Computed values

TiCaTlBr6 (C2/c, no. 15) | r2SCAN+U+rVV10 | V/N: 34 Å³ per atom
Ir4Cr3V (I4/mmm, no. 139) | r2SCAN | V/N: 14 Å³ per atom
Ca2MnRuO6 (C2/m) | r2SCAN+U | V/N: 11 Å³ per atom
Pd4Zr3P3 (Pnma, no. 62) | r2SCAN | V/N: 16 Å³ per atom [experiment: volume 15.64 Å³/atom (295 K, diffraction)]
MoTl2I4Cl2 (P-1, no. 2) | r2SCAN+U+rVV10 | V/N: 34 Å³ per atom
InZnIr (Imma, no. 74) | r2SCAN | V/N: 19 Å³ per atom
RhKTe2 (P-3m1, no. 164) | r2SCAN+rVV10 | V/N: 28 Å³ per atom
TiLa2BaN4 (Cmcm, no. 63) | r2SCAN | V/N: 18 Å³ per atom